Calculated properties

With r2SCAN meta-GGA, we obtain for Sr2RuIrO6 (R-3, No. 148) a linear pressure coefficient of E_g of 1.0 meV/GPa, a computed band-gap deformation potential dE_g/d ln V of -0.19 eV, a computed derivative of the smallest direct gap with respect to ln V of 0.43 eV, a logarithmic volume derivative of the magnetic moment of 0.08 and a hydrostatic bulk modulus of 188 GPa.
Calculations on AuSe2O5 (C2/c) with r2SCAN+rVV10 yield a linear pressure coefficient of E_g of -16.0 meV/GPa, a computed band-gap deformation potential dE_g/d ln V of 0.45 eV, a computed derivative of the smallest direct gap with respect to ln V of 0.45 eV, a logarithmic volume derivative of the magnetic moment of -0.15 and a hydrostatic bulk modulus of 27.9 GPa.
Calculations on MnGeO4 (I4_1md, No. 109) with r2SCAN+U yield a linear pressure coefficient of E_g of 26.0 meV/GPa, a computed band-gap deformation potential dE_g/d ln V of -6.41 eV, a computed derivative of the smallest direct gap with respect to ln V of -6.13 eV, a logarithmic volume derivative of the magnetic moment of 0.51 and a hydrostatic bulk modulus of 247 GPa.
Calculations on CsNb4Br11 (Pmma, No. 51) with r2SCAN+rVV10 yield a linear pressure coefficient of E_g of -18.9 meV/GPa, a computed band-gap deformation potential dE_g/d ln V of 0.48 eV, a computed derivative of the smallest direct gap with respect to ln V of 0.28 eV and a hydrostatic bulk modulus of 25.6 GPa.
Calculations on BaFe2Nb2O9 (Fmm2) with r2SCAN+U yield a linear pressure coefficient of E_g of 0.6 meV/GPa, a computed band-gap deformation potential dE_g/d ln V of -0.09 eV, a computed derivative of the smallest direct gap with respect to ln V of -0.01 eV, a logarithmic volume derivative of the magnetic moment of 0.15 and a hydrostatic bulk modulus of 155 GPa.
Calculations on chromium(III) vanadate (P2/c, No. 13) with r2SCAN+U yield a linear pressure coefficient of E_g of -11.0 meV/GPa, a computed band-gap deformation potential dE_g/d ln V of 2.51 eV, a computed derivative of the smallest direct gap with respect to ln V of 1.27 eV, a logarithmic volume derivative of the magnetic moment of 0.35 and a hydrostatic bulk modulus of 228 GPa. When CrVO4 (CrVO4-type, Cmcm) is measured, the bulk modulus is 63 GPa. When CrVO4 (phase II) is measured, the pressure slope of the gap is 1.9 meV/GPa (optical absorption).
Calculations on WO2(TeO3) (Cc) with r2SCAN meta-GGA yield a linear pressure coefficient of E_g of -73.9 meV/GPa, a computed band-gap deformation potential dE_g/d ln V of 3.52 eV, a computed derivative of the smallest direct gap with respect to ln V of 2.76 eV and a hydrostatic bulk modulus of 47.6 GPa.
Calculations on Ba2ZrTiO6 (Fm-3m) with r2SCAN meta-GGA yield a linear pressure coefficient of E_g of 17.7 meV/GPa, a computed band-gap deformation potential dE_g/d ln V of -3.04 eV, a computed derivative of the smallest direct gap with respect to ln V of -3.04 eV and a hydrostatic bulk modulus of 172 GPa.
Calculations on Na5Ho4Si4O16F (I-4, No. 82) with r2SCAN meta-GGA (remark: 4f levels left out) yield a linear pressure coefficient of E_g of 59.5 meV/GPa, a computed band-gap deformation potential dE_g/d ln V of -7.23 eV, a computed derivative of the smallest direct gap with respect to ln V of -7.54 eV and a hydrostatic bulk modulus of 121 GPa.
With r2SCAN+U, we obtain for CuFe5O8 (F-43m, No. 216) a linear pressure coefficient of E_g of -4.8 meV/GPa, a computed band-gap deformation potential dE_g/d ln V of 0.88 eV, a computed derivative of the smallest direct gap with respect to ln V of 0.88 eV, a logarithmic volume derivative of the magnetic moment of 0.07 and a hydrostatic bulk modulus of 183 GPa.
With r2SCAN+U+rVV10, we obtain for FeZrCl6 (C2/c, No. 15) a linear pressure coefficient of E_g of -41.9 meV/GPa, a computed band-gap deformation potential dE_g/d ln V of 0.66 eV, a computed derivative of the smallest direct gap with respect to ln V of 0.47 eV, a logarithmic volume derivative of the magnetic moment of 0.00 and a hydrostatic bulk modulus of 15.8 GPa.
Calculations on NaNiH3 (Pm-3m) with r2SCAN meta-GGA yield a linear pressure coefficient of E_g of -37.9 meV/GPa, a computed band-gap deformation potential dE_g/d ln V of 2.97 eV, a computed derivative of the smallest direct gap with respect to ln V of 1.68 eV, a logarithmic volume derivative of the magnetic moment of 1.07 and a hydrostatic bulk modulus of 78.4 GPa. In the lab, it shows a bulk modulus of 69.9 GPa (powder, 295 K, in situ synchrotron XRD on decompression).
With r2SCAN meta-GGA, we obtain for KLiBeF4 (P6_3, No. 173) a linear pressure coefficient of E_g of 89.1 meV/GPa, a computed band-gap deformation potential dE_g/d ln V of -3.37 eV, a computed derivative of the smallest direct gap with respect to ln V of -3.62 eV and a hydrostatic bulk modulus of 37.8 GPa.
With r2SCAN meta-GGA, we obtain for Na4Ti5O12 (C2/m) a linear pressure coefficient of E_g of -13.5 meV/GPa, a computed band-gap deformation potential dE_g/d ln V of 1.15 eV, a computed derivative of the smallest direct gap with respect to ln V of 0.73 eV and a hydrostatic bulk modulus of 85.0 GPa.
Calculations on C9H3Co2FO6 (C2/c) with r2SCAN+rVV10 yield a linear pressure coefficient of E_g of -8.3 meV/GPa, a computed band-gap deformation potential dE_g/d ln V of 0.29 eV, a computed derivative of the smallest direct gap with respect to ln V of 0.70 eV, a logarithmic volume derivative of the magnetic moment of 0.03 and a hydrostatic bulk modulus of 34.6 GPa.
With r2SCAN meta-GGA, we obtain for elpasolite Rb2KScF6 (Fm-3m, No. 225) a linear pressure coefficient of E_g of 136 meV/GPa, a computed band-gap deformation potential dE_g/d ln V of -5.36 eV, a computed derivative of the smallest direct gap with respect to ln V of -5.36 eV and a hydrostatic bulk modulus of 39.5 GPa.
Calculations on Cu2ZnSiTe2Se2 (Fmm2) with r2SCAN meta-GGA yield a linear pressure coefficient of E_g of 20.4 meV/GPa, a computed band-gap deformation potential dE_g/d ln V of -1.27 eV, a computed derivative of the smallest direct gap with respect to ln V of -1.61 eV and a hydrostatic bulk modulus of 62.5 GPa.
With r2SCAN meta-GGA, we obtain for Sr4CaFe2O6S2 (P-4m2, No. 115) a linear pressure coefficient of E_g of -17.1 meV/GPa, a computed band-gap deformation potential dE_g/d ln V of 1.46 eV, a computed derivative of the smallest direct gap with respect to ln V of 1.27 eV, a logarithmic volume derivative of the magnetic moment of 0.17 and a hydrostatic bulk modulus of 85.7 GPa.
With r2SCAN meta-GGA, we obtain for Ca2AlF7 (Pnma, No. 62) a linear pressure coefficient of E_g of 62.9 meV/GPa, a computed band-gap deformation potential dE_g/d ln V of -4.91 eV, a computed derivative of the smallest direct gap with respect to ln V of -4.91 eV and a hydrostatic bulk modulus of 78.0 GPa.
With r2SCAN+rVV10, we obtain for AuGaSe2 (P4_2/m, No. 84) a linear pressure coefficient of E_g of -248 meV/GPa, a computed band-gap deformation potential dE_g/d ln V of 3.65 eV, a computed derivative of the smallest direct gap with respect to ln V of 1.76 eV and a hydrostatic bulk modulus of 14.7 GPa.
With r2SCAN+U, we obtain for Zn2TiWO6 (R3) a linear pressure coefficient of E_g of -3.0 meV/GPa, a computed band-gap deformation potential dE_g/d ln V of 0.63 eV, a computed derivative of the smallest direct gap with respect to ln V of 0.57 eV, a logarithmic volume derivative of the magnetic moment of 0.22 and a hydrostatic bulk modulus of 214 GPa.
Calculations on CaTe2O5 (P21/c) with r2SCAN meta-GGA yield a linear pressure coefficient of E_g of -90.0 meV/GPa, a computed band-gap deformation potential dE_g/d ln V of 2.67 eV, a computed derivative of the smallest direct gap with respect to ln V of 2.61 eV and a hydrostatic bulk modulus of 29.7 GPa.
With r2SCAN+U, we obtain for Ba2CaCoV2F14 (C2/c, No. 15) a linear pressure coefficient of E_g of -4.4 meV/GPa, a computed band-gap deformation potential dE_g/d ln V of 0.29 eV, a computed derivative of the smallest direct gap with respect to ln V of 0.30 eV, a logarithmic volume derivative of the magnetic moment of 0.03 and a hydrostatic bulk modulus of 67.0 GPa.
With r2SCAN+rVV10, we obtain for C14H14N2Na2O5 (Pc, No. 7) a linear pressure coefficient of E_g of -90.8 meV/GPa, a computed band-gap deformation potential dE_g/d ln V of 1.62 eV, a computed derivative of the smallest direct gap with respect to ln V of 1.62 eV and a hydrostatic bulk modulus of 17.9 GPa.